We ran rev-vdW-DF2 on AgSeF5 (space group P4) and found that its enthalpy of formation is -1.48 eV atom⁻¹. When hexagonal Al₂Th (space group P6₃/mmc) is calculated with r2SCAN meta-GGA, the net magnetic moment μ is 0.00 μ_B/atom. When SnO2 (space group I-42d) (no spin) is calculated with r2SCAN meta-GGA, the enthalpy of formation is -1.40 eV atom⁻¹. In the lab, SnO2 (cassiterite, P42/mnm) shows a formation enthalpy of -581 kJ/mol (298 K). When monoclinic Zn₂Li₉P₂F₇ (space group Pm) is calculated with r2SCAN meta-GGA, the computed minimum vertical gap between the valence and conduction bands is 1.78 eV. When thortveitite-type Mg₂As₂O₇ is calculated with r2SCAN meta-GGA, the enthalpy of formation is -2.05 eV atom⁻¹. We ran r2SCAN+rVV10 on cubic TiCu₃NaSe₄ (space group P-43m) and found that its net magnetic moment μ is 0.00 μ_B/atom. When tetragonal SnSrSb₂ (space group P4/mmm) is calculated with r2SCAN+rVV10, the bandwidth of hyperbolic dispersion is 0.00 eV, the metric chroma (C*) is 3, the lightness L* is 91, the a* value is -1, the b* is 3 and the lowest principal plasma energy is 5.09 eV. We ran r2SCAN meta-GGA on Li5Ti3Ge2B5O20 (space group P1) and found that its net magnetic moment μ is 0.00 μ_B/atom. When hexagonal ZnYGe (space group P-6m2) is calculated with r2SCAN meta-GGA, the volume is 20.3 Å^3/atom. When LiBi2 (space group I4/mmm) is calculated with r2SCAN meta-GGA, the spectral width of the transparent region above the lowest plasmon frequency is 0.00 eV, the bandwidth of hyperbolic dispersion is 0.00 eV, the metric chroma (C*) is 4, the lightness L* is 90, the a* value is -1 and the b* is 4. We ran GGA-PBEsol on trigonal Cu₂SbS₄ (space group P-3m1) and found that its theoretical density is 4.63 g/cm³ and its DOS(E_F) is 0.39 per eV per atom. When hexagonal BeScC (space group P6₃/mmc) is calculated with GGA-PBEsol, the bulk resistivity at room temperature is 12.3 micro-ohm cm. When rhombohedral Ga₂CdPt₃ (space group R3m) is calculated with r2SCAN meta-GGA, the net magnetic moment μ is 0.00 μ_B/atom. We ran r2SCAN meta-GGA on Si12O23 (space group P1) and found that its theoretical density is 2.29 g/cm³, its energy above the convex hull of competing phases is 37 meV atom⁻¹ and its atomization energy per atom is 6.41 eV atom⁻¹. We ran r2SCAN meta-GGA on LiScCu2P2 (space group P-3m1) and found that its net magnetic moment μ is 0.00 μ_B/atom. When tetragonal TlRb₂Po₆ (space group I4/mmm) is calculated with r2SCAN+rVV10, the flat-surface solar absorptance is 33 %, the localised surface plasmon Q factor (−ε_1/ε_2) for 633 nm light is 5.67, the reflectance at 633 nm is 70 %, the luminous transmittance in daylight (10 nm film) is 82 % and the ΔR between polarizations at 633 nm is 74 points. We ran r2SCAN meta-GGA on monoclinic AuNaO₂ (space group C2/m) and found that its enthalpy of formation is -0.85 eV atom⁻¹. When tetragonal ZnMgGe₂As₄ (space group I-4) is calculated with r2SCAN+rVV10, the theoretical density is 4.75 g/cm³, the energy above the convex hull of competing phases is 19 meV atom⁻¹ and the atomization energy per atom is 3.25 eV atom⁻¹. When trigonal In₂S₃ is calculated with optB86b-vdW, the volume is 22.9 Å^3/atom. Experiment gives In2S3 (R-3c) a volume of 21.83 Å³/atom (diffraction). We ran r2SCAN+rVV10 on AlSbI6 (space group R-3) and found that its net magnetic moment μ is 0.00 μ_B/atom. We ran DD-r2SCANH with spin-orbit coupling on trigonal Mg₃As₂ and found that its E_g^dir − E_g (DD-r2SCANH) is 0.25 eV. We ran r2SCAN meta-GGA on Chevrel-phase Mo₆BaS₈ and found that its enthalpy of formation is -1.06 eV atom⁻¹. When monoclinic La₂C₂I (space group C2/m) is calculated with r2SCAN+rVV10, the net magnetic moment μ is 0.00 μ_B/atom. When trigonal BiAgCs₂Cl₆ (space group P-3m1) is calculated with r2SCAN meta-GGA, the ε_∞ is 3.26. We ran r2SCAN meta-GGA on tetragonal PbPdK (space group P4/nmm) and found that its net magnetic moment μ is 0.00 μ_B/atom. When tetragonal CuPd₂LiH (space group P4/mmm) is calculated with r2SCAN meta-GGA, the theoretical density is 8.30 g/cm³, the energy above the convex hull of competing phases is 9 meV atom⁻¹, the atomization energy per atom is 3.49 eV atom⁻¹ and the DOS(E_F) is 0.25 per eV per atom. We ran HSE06 hybrid DFT on monoclinic Sc₂Br₅Cl (space group Cm) and found that its computed band gap E_g is 4.17 eV. When NaHg (space group Pm-3m) is calculated with r2SCAN meta-GGA, the volume is 24.8 Å^3/atom. As measured, NaHg (Cmcm) has a volume of 25.26 Å³/atom (diffraction). When Zn(NO3)2 (space group R-3) is calculated with r2SCAN+rVV10, the theoretical density is 3.19 g/cm³, the energy above the convex hull of competing phases is -106 meV atom⁻¹ and the atomization energy per atom is 3.79 eV atom⁻¹. We ran HSE06 hybrid DFT on monoclinic AlRbS₂ (space group C2/c) and found that its volume is 29.3 Å^3/atom. When Sr2NF (space group R-3m) is calculated with HSE06 hybrid DFT, the computed band gap E_g is 2.59 eV. When orthorhombic H₅O₂F (space group P2₁2₁2) is calculated with r2SCAN+rVV10, the volume is 7.2 Å^3/atom.